Computed values

formula & space group & case & functional & remark & result & measured \\
\hline
GeSSe & - & 2D form & PBE & doubtful & electron affinity (EA) 5.54 eV & - \\
scheelite-type NaReO4 & - & lattice parameters set to AgReO4 values & PBE & - & computed smallest direct gap 3.852 eV & - \\
ordered AlAs0.25Sb0.75 & R3m & (0001) in-plane biaxial strain of +1% & PBEsol & - & a-axis lattice constant 4.313 Å; c-axis lattice parameter 41.63 Å; ρ 4.071 g/cc; average nearest-neighbor distance ⟨d_NN⟩ 2.597 Å; shortest Al nearest-neighbour distance 2.468 Å; distance from aluminum to the furthest atom in its first coordination sphere 2.664 Å & - \\
AlSiGeNbO8 & I-4m2 & - & LDA & - & computed energy gap 3.43 eV & - \\
ZrSi2N4 & I-42d & - & MACE-MPA-0 (machine-learned potential) & - & formation energy per atom -1.10 eV per atom & - \\
CaCdCl4 & C2/m & - & PET-OMat-S+D3(BJ) (machine-learned potential) & - & formation energy per atom -2.01 eV per atom & - \\
cobalt magnesium chromium oxide (CoMgCr4O8) & F-43m & - & mBJ & not the ground state & maximum spin magnetic moment on a single atom 2.801 Bohr magnetons & - \\
zinc blende CdSe & - & - & r2SCAN & - & bulk modulus B 52 GPa & CdSe (wurtzite, P63mc): bulk modulus 53 GPa \\
tungsten molybdenum sulfide (W2MoS6) & - & 2D form, uniaxially strained by +4.8% along a shortest lattice vector & PBEsol & - & electron effective mass 0.35 m0 & - \\
lithium vanadium oxide (Li8VO6) & R-3 & at 9 GPa & PBEsol & - & near-Fermi-level density of states (DOS, window half-width ≈ 0.4 eV) 0.239 states/eV per atom; degree of spin polarisation around E_F 99.49 %; maximum spin magnetic moment on a single atom 0.945 Bohr magnetons & - \\
trirutile CoTa2O6 & - & - & r2SCAN & - & magnetization M 0.33 μB per atom & - \\
strontium lanthanum tantalum arsenide (Sr2LaTaAs4) & C2/m & [010] axis strained uniaxially by +0.5% & PBE & - & atomic volume 26.7 Å3/atom & - \\
GaB3As3Sb & Pmm2 & - & PBEsol & without LO-TO splitting & ω_max(Γ) 647 1/cm & - \\
MoSi2-type Au2Al & - & uniaxial [001] strain of -3%, laterally clamped & PBEsol & - & average nearest-neighbor distance ⟨d_NN⟩ 2.702 Å; shortest Al nearest-neighbour distance 2.710 Å; distance from aluminum to the furthest atom in its first coordination sphere 3.323 Å & - \\
ordered Ge0.75Si0.25 & P-4m2 & [100] axis strained uniaxially by +1.5% & TASK & - & computed smallest direct gap 1.064 eV & - \\
yttrium scandium gallium nitride (YScGaN3) & Imm2 & lattice parameters set to YScInN3 values & LDA & without LO-TO splitting & ω_max(Γ) 535 1/cm & - \\
CoAgAl intermetallic & I4mm & [001] axis strained uniaxially by +0.8% & PBE & - & atomic volume 14.0 Å3/atom & - \\
CuGaTi2S6 & P4/mmm & - & MACE-MPA-0 (machine-learned potential) & - & lowest optical phonon frequency at Γ (imaginary shown as negative) -144.0 1/cm & - \\
BaCu3Ga4 & P4/mmm & - & LDA & - & near-Fermi-level density of states (DOS, window half-width ≈ 0.2 eV) 0.448 states/eV per atom & - \\
Ti2TaAl3 intermetallic & P4/mmm & - & SevenNet-l3i5 (machine-learned potential) & - & G_H 30.75 GPa; E_Hill 85.27 GPa; C11 176.0 GPa; C12 105.3 GPa; C13 103.0 GPa; C33 154.9 GPa & - \\
lanthanum scandium aluminum nitride (LaSc2AlN4) & P2/m & - & PBEsol & - & atomic volume 12.6 Å3/atom & - \\
HfSi & Cmcm & - & PBEsol & - & ρ 8.806 g/cc; average nearest-neighbor distance ⟨d_NN⟩ 2.696 Å; a-axis lattice constant 3.689 Å; b 6.370 Å; c-axis lattice parameter 6.630 Å; average distance from the Hf site to its 10 nearest neighbors 3.017 Å & HfSi (FeB type, Pnma): density 10.27 g/cm³ \\
Cs2AuPBr6 & P4/mmm & - & PBEsol & doubtful: the k-mesh, or the interpolation on it, may be too coarse & near-Fermi-level density of states (DOS, window half-width ≈ 0.2 eV) 0.139 states/eV per atom & - \\
wurtzite ZnSe & P6_3mc & (0001) in-plane biaxial strain of +3% & GLLB-SC & - & hole effective mass (harmonic mean over directions) 0.259 m0 & unstrained ZnSe (F-43m): hole mass 0.6 m_e (density-of-states) \\
Na9Sn4 intermetallic & Cmcm & (001) in-plane biaxial strain of +3% & r2SCAN & - & distance from sodium to the furthest atom in its first coordination sphere 4.119 Å; out-of-plane strain ε_⊥ for the (001) orientation -0.241 % & - \\
ordered Mg0.5Cd0.5Te & P-4m2 & [001] axis strained uniaxially by -0.8% & GLLB-SC & - & computed smallest direct gap 2.532 eV & - \\
Sr2NbTiO6 & P4/mmm & - & rev-vdW-DF2 & - & atomic volume 12.8 Å3/atom & - \\
Co3Fe2Ni intermetallic & Pmm2 & - & MEAM (force field) & - & G_H 68.44 GPa; E_Hill 184.4 GPa & - \\
tungsten molybdenum silicide (W2MoSi6) & C222 & - & PBEsol & - & bulk modulus B 230 GPa & - \\
Pb2ZrTiO6 & R3m & - & r2SCAN & doubtful: the cell is unstable against strain in DFT & C44 16.46 GPa; VRH Poisson's ratio 0.384; longitudinal sound velocity v_l (polycrystalline) 4.675 km s⁻¹; transverse elastic wave velocity in the polycrystal 2.031 km s⁻¹; elastic-constant Debye temperature T_D 286.7 K & - \\
indium gallium sulfide (InGaS3) & C2/m & (100) in-plane biaxial strain of +1% & PET-OMat-S (machine-learned potential) & - & E_strained − E_unstrained 0.930 meV/atom; average in-plane stress (σ_xx + σ_yy)/2 (tensile > 0) 0.678 GPa & - \\
Zn3PAs & Pmm2 & - & MACE-MPA-0 (machine-learned potential) & - & bulk modulus B 65 GPa & - \\